Calculated properties

With DFT-r2SCAN, we obtain for TiV8W3 intermetallic (P3m1) a calculated band gap of 0.00 eV.

With r²SCANh, we obtain for Cs3In2I7 (cesium indium iodide) (C2/m) a calculated band gap of 2.62 eV.

When TbTaO4 (C2/c) is measured, the band gap is 4.0 eV (optical transmittance). Calculations on TbTaO4 (terbium tantalate) (C2/c) with DFT-HSE06 (remark: 4f levels left out) yield a calculated band gap of 5.74 eV.

With PBE0, we obtain for NaSr7Mg16O24 (sodium strontium magnesium oxide) (Cm) a calculated band gap of 1.78 eV.